Q: What does M06 give for B7N3P3As (space group Imm2) (+2.4% uniaxial strain along [001])?
A: The computed min. direct gap is 2.289 eV.

Q: What does r²SCAN give for AlGa$_{4}$NP$_{4}$ (space group P1) ((001)-plane biaxial strain: -2.4%)?
A: The conduction-band effective mass is 0.34 m_0.

Task: estimate the r²SCAN result for C$_{8}$Si$_{3}$TiW$_{4}$ (space group P3m1).
Answer: E$_{f}$ 0.21 eV atom⁻¹

Task: estimate the HSE result for beta-cristobalite silica (space group I$\bar{4}$2d) ((100)-plane biaxial strain: +2.4%).
Answer: volume per atom 16.4 A^3/atom
In the lab, unstrained SiO2 (P3221) shows a volume of 13.03 Å³/atom (diffraction).

Task: estimate the r²SCAN result for V$_{6}$O (vanadium oxide) (space group P$\bar{3}$1m).
Answer: E$_{f}$ -0.49 eV atom⁻¹

Task: estimate the r²SCAN result for MgZn$_{3}$W$_{4}$Se$_{16}$ (magnesium zinc tungsten selenide) (space group C2).
Answer: crystallographic density D$_{x}$ 6.111 g cm⁻³, nearest-neighbor distance averaged over all atoms 2.440 angstrom, length of lattice vector a 12.43 angstrom, b lattice parameter 16.06 angstrom, cell length c 7.376 angstrom and β (conventional cell) 125.0 deg

Task: estimate the r²SCAN result for the Co-In-Ni compound CoInNi$_{4}$ (space group Pm).
Answer: net spin moment 0.65 μB/atom

Task: estimate the GGA-PBEsol result for the Ta-Rh-Au compound TaRhAu (space group I4mm) ((001) biaxial strain, ε$_{∥}$ = -3.6%, ε$_{⊥}$ = 0).
Answer: electronic density of states near the Fermi level (within about 0.2 eV) 0.622 states/eV per atom, mean carrier speed at the Fermi energy 3.650 10⁵ m/s, ΔE vs. the undeformed cell 79.27 meV atom⁻¹ and ⟨σ$_{∥}$⟩ (tension positive) -23.83 GPa

Task: estimate the SCAN result for thallium zinc iodide (TlZn₂I₅) (space group C2) (lattice fixed to that of CsZn₂I₅) (remark: doubtful).
Answer: hole eff. mass (directional harmonic avg.) 1.821 m_0

Q: What does r²SCAN give for the Hf-Rh-Ru compound Hf$_{5}$RhRu$_{4}$ (space group P4/mmm) ((001)-plane biaxial strain: +2%)?
A: The relative change in the (001) interplanar spacing is -1.071 %.

Task: estimate the r²SCAN result for magnesium gallate (space group Cmce).
Answer: computed min. direct gap 2.552 eV

Task: estimate the GGA-PBEsol result for the Pd-In compound Pd$_{5}$In$_{2}$ (space group Cccm).
Answer: E$_{f}$ -0.44 eV atom⁻¹